Simulation summary

InKSe2 (I-4m2, No. 119), on the lattice of KInS2
functional: HSE06
theoretical direct band gap: 2.443 eV
experiment: InKSe2 (C2/c): optical gap = 2.71 eV (at an unstated temperature, from a Tauc plot of absorption, on a film)

SiSn (P63mc), -2% biaxial strain in the (0001) plane
functional: HSE06
theoretical direct band gap: 1.284 eV
elastic strain energy: 10.88 meV atom⁻¹
average in-plane stress (σ_xx + σ_yy)/2 (tensile > 0): -3.313 GPa

AlHfLiPt (F-43m, No. 216)
functional: B1WC
theoretical direct band gap: 2.797 eV

AuLu3O6 (P-1, No. 2)
functional: HSE12
theoretical direct band gap: 4.296 eV
Hill-averaged shear modulus G_H: 78.41 GPa
Young's modulus (Voigt–Reuss–Hill average): 203.6 GPa
Poisson's ratio (Voigt–Reuss–Hill average): 0.298
polycrystalline longitudinal elastic wave velocity v_l: 5.083 km s⁻¹
shear sound speed (polycrystalline): 2.726 km s⁻¹

Rb3NbSeTe3 (R3m), -1.2% biaxial strain in the (0001) plane
functional: B1WC
theoretical direct band gap: 2.046 eV

CaFI (P4/nmm)
functional: r2SCAN
theoretical direct band gap: 4.836 eV

AgRhS4Sn (Imma, No. 74)
functional: evGW0@r2SCAN
theoretical direct band gap: 1.794 eV

zinc selenide, +3.6% shear strain between [110] and [001]
functional: LDA
theoretical direct band gap: 0.929 eV
experiment: unstrained ZnSe (F-43m): band gap = 2.7 eV (bulk)

tetragonal calcium chloride
functional: rSCAN
theoretical direct band gap: 5.994 eV
experiment: CaCl2 (Pnnm): band gap = 10.5 eV (single crystal, XPS and quantum yield)

YCd2SbO6 (R3)
functional: HSE06
theoretical direct band gap: 3.505 eV

LuNaO2 (I41/amd, No. 141), on the lattice of NaYO2
functional: HSE06
theoretical direct band gap: 5.361 eV

tetragonal copper cadmium germanium selenide
functional: HSE12s
theoretical direct band gap: 1.188 eV
experiment: band gap = 1.29 eV (300 K)